## strontium dioxide [I4/mmm]
optB88-vdW results
volume per atom: 14.3 A^3/atom
expt.: volume 13.76 Å³/atom (diffraction)

## cubic tantalum(IV) carbide
vdW-DF-cx results
volume per atom: 11.1 A^3/atom
expt.: volume 11.04 Å³/atom (diffraction)

## Zr5SiN8 [R-3m]
DFT (PBEsol) results
volume per atom: 12.6 A^3/atom

## WGe2SiO8 [C2]
HSE06@PBE results
calculated minimum vertical band gap: 2.968 eV

## SnSSe [P3m1], (0001)-plane biaxial strain: +1.6%
PBEsol+D3 results
calculated minimum vertical band gap: 0.731 eV

## Ge₁₁Sn [Cm]
MS2 results
remark: doubtful
density of states N(E) averaged over approximately EF ± 0.4 eV: 0.049 states/eV per atom

## CuAu-ordered Ga₂AsSb [P4̄m2], (001)-plane biaxial strain: +1.2%
r2SCAN meta-GGA results
strain energy Es: 2.364 meV atom⁻¹
avg. in-plane stress (+ = tension): 1.206 GPa

## PdNi₂ [P6₃/mmc], pressure: 7.5 GPa
DFT-LDA results
density of states N(E) averaged over approximately EF ± 0.2 eV: 1.962 states/eV per atom
spin polarization ratio near the Fermi energy: -64.37 %
largest single-site spin moment (m_max): 0.602 μB

## Pt₃Ge₃BC [Amm2]
DFT (PBE) results
ΔHf: 0.38 eV atom⁻¹

## AlInO₃ [R3̄]
DFT (PBEsol) results
εs: 12.1

## TiMoIr3Co3 [P-4m2]
MACE-MPA-0 (machine-learned potential) results
ΔHf: -0.32 eV atom⁻¹

## MnPt₃ [P4/mmm], cell parameters taken from MnZn₃
DFT (PBE) results
net spin moment: 0.00 μB per atom
expt.: unstrained MnPt3 (Pm-3m): saturation moment per atom 1.01 μB

## PdNiGeSi [P4mm], (100)-plane biaxial strain: +0.8%
r2SCAN meta-GGA results
density of states N(E) averaged over approximately EF ± 0.2 eV: 0.282 states/eV per atom

## CdHgTe₂ [Pmc2₁], under uniaxial strain of +2.4% in the [100] direction
PET-OMAD-S (machine-learned potential) results
strain energy Es: 1.972 meV atom⁻¹
uniaxial stress (tension positive): 0.779 GPa

## CdZnS₂ [P4̄m2], (001)-plane biaxial strain: -4.5%
DFT (PBE) results
a-axis length: 3.820 Å
unit-cell parameter c: 6.060 Å
calculated density: 4.544 g/cm³
average nearest-neighbor distance ⟨dNN⟩: 2.394 Å
shortest Cd–neighbor distance in the first coordination shell: 2.534 Å
maximum first-shell bond length around cadmium: 2.534 Å

## MgHgS₂ [P4̄m2]
DFT (PBEsol) results
wavenumber of the lowest-lying optical phonon at the Brillouin zone centre (negative if imaginary): 52.89 cm⁻¹